First-principles data

At the LDA level, Al$_4$RhNi$_2$Co (P4/mmm) shows a total magnetic moment per atom of 0.04 μB per atom. At the r2SCAN level, a 2D slab of TaHf$_3$S$_3$Se$_5$ (+0.5% biaxial strain in its plane) shows a N(E) within ~0.2 eV of E$_F$ of 0.281 states/eV per atom. At the PBE level, ordered Fe$_3$Ge$_{0.5}$Si$_{0.5}$ (P4/mmm) (+1% biaxial strain in the (001) plane) shows a strain along the (001) plane normal of -1.547 %. At the PBEsol level, Ni$_3$PdCo$_2$Fe$_2$ (Pmm2) (+4.5% shear strain between [100] and [010]) shows a mean distance to the closest neighbouring atom of 2.452 Å, a shortest Fe–X distance (X in the first shell) of 2.435 Å and a d$_{max}$ from Fe to its first coordination shell of 2.579 Å. At the PBEsol level, a 2D slab of Al$_6$Se$_5$S shows an electron affinity (EA) of 3.96 eV. According to SevenNet-0 (machine-learned potential), NbTaY$_2$O$_8$ (P2) has a ΔE$_f$ of -3.21 eV atom⁻¹. Experimentally, unstrained CuLa2O4 (Cmce) has a volume of 13.58 Å³/atom (diffraction). At the PET-OMat-S (machine-learned potential) level, T′-phase CuLa$_2$O$_4$ (+3.6% uniaxial strain along [110]) shows an atomic volume of 14.9 Å^3/atom. At the optB88-vdW level, SiGe$_2$C (P$\bar{4}$m2) (+0.5% uniaxial strain along [100]) shows a N(E) within ~0.2 eV of E$_F$ of 0.061 states/eV per atom, an energy relative to the unstrained structure of 0.229 meV per atom and an axial stress under uniaxial loading (tensile positive) of 0.845 GPa. At the MACE-MPA-0 (machine-learned potential) level, MgGa2N2 (R-3m) shows a bulk modulus K of 85 GPa. As measured, MnSe (P63mc) has a volume of 24.70 Å³/atom (diffraction). At the PBEsol level, MnSe (R$\bar{3}$m) shows an atomic volume of 18.6 Å^3/atom. Measurements on unstrained GeSe (orthorhombic layered, Pnma) find a smallest direct gap of 1.21 eV (300 K, photoreflectance). At the HSE06 level, α-GeSe (+1.5% uniaxial strain along [001]) shows a computed E$_g$ (direct) of 1.438 eV. According to PBE, ordered Sc$_{0.6}$In$_{0.4}$N (R$\bar{3}$m) (remark: doubtful: it includes the strain energy of another functional's geometry) has a ΔE$_f$ of -1.04 eV atom⁻¹. According to r2SCAN, TaScO$_4$ (I4$_1$/a) (+1.12% shear strain between [110] and [001]) has a direction-averaged hole mass m$_h$ (harmonic mean) of 1.762 m₀, an energy relative to the unstrained structure of 0.069 meV per atom and a shear stress τ of 0.143 GPa. At the MACE-MPA-0 (machine-learned potential) level, TiZr$_2$Se$_6$ (P$\bar{3}$m1) shows an atomic volume of 21.5 Å^3/atom. At the GLLB-SC level, Li$_3$NaC$_2$O$_6$ (C2/m) (at 8 GPa) shows a CBM effective mass of 2.29 m₀. At the r2SCAN level, ordered Hf$_{0.5}$Ti$_{0.5}$O$_2$ (Pc) (+1.5% uniaxial strain along [001], other dimensions held) (remark: doubtful) shows a CBM effective mass of 2.61 m₀. According to PBE+U, LiMnC2O6 (R-3) has an atomic volume of 9.9 Å^3/atom. As measured, MnTe (P63/mmc) has a = 4.116, c = 6.661 Å (polycrystal, 4 K, neutron powder diffraction). At the PBEsol level, MnTe (P6$_3$/mmc) (remark: not the ground state; doubtful) shows a cell length c of 5.679 Å, a mean distance to the closest neighbouring atom of 2.769 Å, a shortest Te–X distance (X in the first shell) of 2.769 Å and a d$_{max}$ from Te to its first coordination shell of 2.769 Å. At the GFN1-xTB (tight binding) level, AlGa$_2$PAs$_2$ (P3m1) (-0.75% biaxial strain in the (11-20) plane) shows an energy relative to the unstrained structure of 0.887 meV per atom and a mean biaxial stress (tension positive) of -0.895 GPa. Measurements on unstrained Fe0.3333Co0.3333Ni0.3333 (alloy, Fm-3m) find a saturation moment per atom of 1.7 μB (5 K, SQUID magnetometry). According to PBEsol, NiCoFe (Imm2) (on the lattice of FeCoPt) has a total magnetic moment per atom of 1.70 μB per atom. At the PBE level, PdPtFe$_2$ (P4/mmm) (spins alternating (001) planes) (remark: doubtful: it includes the strain energy of another functional's geometry) shows an energy relative to the ferromagnetically initialized state of 45.28 meV per Fe atom. At the LDA (VWN) level, a 2D slab of AgF shows a N(E) within ~0.2 eV of E$_F$ of 0.442 states/eV per atom. At the r2SCAN level, SnZrSrBaO$_6$ (Pmmm) shows a CBM effective mass of 0.40 m₀. At the WC level, IrCo (R-3m) shows a N(E) within ~0.4 eV of E$_F$ of 1.283 states/eV per atom and a largest local magnetic moment (spin contribution) of 1.447 μ_B.